Calculated properties

| formula | space group | system | expt. | theory | calculated band gap [eV] |
|---|---|---|---|---|---|
| ZnCuSr2 | R3m | +2.4% strain applied along the [11-20] axis | - | HSEsol | 0.00 |
| SnCd3S3Te | R3m | in the Cd3ZnS3Te lattice | - | r2SCAN meta-GGA | 1.19 |
| CdCu2GeSe3Te | Cm | -0.5% strain applied along the [010] axis | - | TPSS | 0.00 |
| In6SbAs5 | Cm | - | - | TASK | 0.20 |
| scheelite-type yttrium vanadate | - | - | YVO4 (I41/amd): band gap = 3.7 eV (phosphor host, Eu activated) | PBE0 | 5.15 |
| PbZnAg2Te4 | I-42m | under 3 GPa pressure | - | HSE06 hybrid DFT | 0.00 |
| Ca3Ti2O7 | I4/mmm | on the lattice of Sr3Ti2O7 | unstrained Ca3Ti2O7 (Cmc21): band gap = 3.94 eV (single crystal, 300 K, optical absorption) | HSE06 hybrid DFT | 3.37 |
| BaMgSi | P4/nmm | - | - | HSE06 hybrid DFT | 0.00 |
| PdNiRh4La2B2 | I4/mmm | ε = +3% along [001], all other strain components zero | - | DFT (PBEsol) | 0.00 |
| AuFeF6 | R-3 | +1.6% biaxial (10-10) strain at constant perpendicular cell length | - | GW (G0W0@HSE06) | 3.43 |
| ZnMoN2 | P63/mmc | +0.75% biaxial strain in the (10-10) plane | - | TM | 0.24 |
| GaIn3Sc2N6 | C2/m | - | - | r2SCAN meta-GGA | 1.87 |
| GaPdRuZr | F-43m | in the ZrRuCoGa lattice | - | HSE06 hybrid DFT | 0.00 |
| Lu4SnC2P | P-6m2 | - | - | DFT (PBEsol) | 0.00 |
| ZnLaSr4 | P4/mmm | - | - | HSE06 hybrid DFT | 0.00 |
| RhKO2 | Fd-3m | - | - | HSE06 hybrid DFT | 3.26 |